DFT results

We ran PBEsol on tetragonal Mn₆ZnGeC₂ (space group P4/mmm) and found that its incompressibility is 204 GPa.
We ran SevenNet-0 (machine-learned potential) on hexagonal Zr₂TaC (space group P6₃/mmc) and found that its lowest optical phonon frequency at Γ (imaginary shown as negative) is 13.35 1/cm.
When NiAs-type CrSb (at 15 gigapascals) is calculated with r²SCAN, the density of states N(E) averaged over approximately EF ± 0.2 eV is 0.416 states/eV per atom, the spin polarization ratio near the Fermi energy is 37.11 % and the largest local magnetic moment (spin contribution) is 2.918 Bohr magnetons. In the lab, CrSb (hexagonal, P63/mmc) at ambient pressure shows an ordered moment of 2.7 μB (for Cr, neutron diffraction).
We ran AM05 on monoclinic HfSnSi₂O₈ (space group Pm) (+3% biaxial strain parallel to (001), zero out-of-plane strain) and found that its electron effective mass m* is 0.35 m_e.
We ran PET-MAD-S 1.6 (machine-learned potential) on hexagonal ZnTe (space group P6₃mc) (remark: without LO-TO splitting) and found that its top zone-centre optical mode is 196 1/cm. In the lab, ZnTe (zinc blende, F-43m) shows a highest zone-centre phonon of 177 cm⁻¹ (single crystal, 300 K, off-resonance Raman).
When monoclinic SnSSe (space group Cm) ((001) in-plane biaxial strain of -2%) is calculated with r2SCAN+D3(BJ), the unit-cell edge length a is 13.52 Å, the lattice parameter b is 3.670 Å, the unit cell dimension c is 9.049 Å, the density ρ is 5.286 g/cm³, the average nearest-neighbor distance ⟨dNN⟩ is 2.607 Å and the d_min(S–first shell) is 2.570 Å.
When rhombohedral ordered Sr₀.₅Ca₀.₅O (space group R-3m) (uniaxially strained by -1.2% along [0001]) is calculated with LDA (remark: doubtful: the differences between the cells may be largely numerical noise or rounding), the electron effective mass m* is 0.53 m_e.
We ran r²SCAN on tetragonal ordered NiSi₀.₅Ge₀.₅ (space group P4/mmm) (remark: doubtful: it includes the strain energy of another functional's geometry) and found that its formation energy per atom is -0.07 eV/atom.
We ran PBE on Tb3Co4In7 (space group C2/m) and found that its V/N is 20.7 Å^3/atom.
We ran PBE on tetragonal YGdV₂O₆ (space group P4/mmm) (keeping the LaGdV₂O₆ lattice) and found that its density of states N(E) averaged over approximately EF ± 0.2 eV is 0.871 states/eV per atom and its largest local magnetic moment (spin contribution) is 6.635 Bohr magnetons.
We ran rev-vdW-DF2 on orthorhombic Ta₅TiC₆ (space group Pmmm) (remark: doubtful: it includes the strain energy of another functional's geometry) and found that its formation energy per atom is -0.76 eV/atom.
When CoP4 (space group Immm) (at 3 GPa) is calculated with PW91, the density of states N(E) averaged over approximately EF ± 0.2 eV is 0.487 states/eV per atom.
When beta-Si3N4 (space group P63/m) (+1.5% biaxial strain in the (0001) plane) is calculated with GFN1-xTB (tight binding), the energy relative to the unstrained structure is 6.435 meV/atom and the mean in-plane normal stress in the tension-positive convention is 5.970 GPa.
When MgSnSe2 (space group P4/nmm) is calculated with PBE0@PBE, the calculated smallest valence-to-conduction band gap at the same k-point is 1.840 eV.
When rhombohedral BiRuO₃ (space group R3c) ((0001) in-plane biaxial strain of -3.6%) is calculated with PW91, the density of states N(E) averaged over approximately EF ± 0.2 eV is 0.789 states/eV per atom.
We ran GW (G0W0@PBE) on TiSnS4 (space group P-3m1) and found that its calculated smallest valence-to-conduction band gap at the same k-point is 1.569 eV.
When hexagonal ordered InGa₀.₅Al₀.₅S₃ (space group P-6m2) is calculated with PBEsol, the single-crystal elastic constant C13 is 48.31 GPa, the single-crystal elastic constant C33 is 152.4 GPa, the single-crystal elastic constant C44 is 40.07 GPa, the νH is 0.338, the longitudinal sound speed in the polycrystalline material is 5.428 km s⁻¹ and the polycrystalline transverse sound velocity is 2.686 km s⁻¹.
We ran r2SCAN+D4 on triclinic ordered InSe₀.₂₅S₀.₇₅ (space group P1) (remark: doubtful: it includes the strain energy of another functional's geometry) and found that its formation energy per atom is -0.71 eV/atom.
When orthorhombic Ta₃W₅ (space group Pmmm) is calculated with EAM (force field), the incompressibility is 261 GPa.
We ran vdW-DF-cx on β-tin Ge (space group I41/amd) and found that its V/N is 19.4 Å^3/atom. Experiment gives Ge (Fd-3m) a volume of 22.63 Å³/atom (diffraction).
When trigonal ordered Sn₂Ge₀.₅Si₀.₅O₄ (space group P3m1) is calculated with HSE06@PBE, the calculated smallest valence-to-conduction band gap at the same k-point is 2.210 eV.
When Pt2Mo-type VNi₂ (space group Immm) (uniaxially strained by -3% along [010]) is calculated with MEAM (force field) (remark: doubtful: it relaxed to a cell whose proportions differ from the given one's by over 8%), the energy relative to the unstrained structure is 14.60 meV/atom and the uniaxial stress (tension positive) is -11.41 GPa.
When trigonal Sb₂AlAs₃ (space group P3m1) (keeping the In₂AlAs₃ lattice) is calculated with rSCAN, the density of states N(E) averaged over approximately EF ± 0.2 eV is 0.397 states/eV per atom.
When Na3OCl (space group Pm-3m) (+2% biaxial strain in the (001) plane) is calculated with PBE, the energy relative to the unstrained structure is 3.378 meV/atom and the mean in-plane normal stress in the tension-positive convention is 1.365 GPa.
When LiSbS2 (space group Pmmm) (at 4 GPa) is calculated with PBEsol, the density of states N(E) averaged over approximately EF ± 0.2 eV is 0.348 states/eV per atom and the Fermi velocity averaged over the Fermi surface is 5.410 10⁵ m/s.
We ran rigid-ion Morse (force field) on SnSi3O8 (space group P-4m2) and found that its V/N is 19.6 Å^3/atom.
We ran MS2 on a 2D sheet of ReSSe (remark: doubtful) and found that its work function φ is 4.19 eV.
We ran PBE+U on LiV2ZnO6 (space group R3) and found that its unit-cell edge length a is 5.036 Å and its unit cell dimension c is 14.06 Å.
When InGa2AlSb4 (space group Cm) is calculated with MACE-MPA-0 (machine-learned potential), the V/N is 31.3 Å^3/atom.
We ran PBEsol on tetragonal ordered Sc₀.₅Ga₀.₅N (space group P4/mmm) and found that its V/N is 10.5 Å^3/atom.
We ran optB88-vdW on chalcopyrite CdSiAs₂ and found that its formation energy per atom is -0.10 eV/atom. As measured, CdSiAs2 (I-42d) has a formation enthalpy of -74.5 kJ/mol.
We ran r²SCAN on monoclinic ordered Ga₁.₅Al₀.₅BN₃ (space group Cm) (at 5 gigapascals) and found that its unit-cell edge length a is 11.04 Å, its lattice parameter b is 2.959 Å, its unit cell dimension c is 6.960 Å, its density ρ is 5.170 g/cm³, its average nearest-neighbor distance ⟨dNN⟩ is 1.690 Å and its d_min(Al–first shell) is 1.776 Å.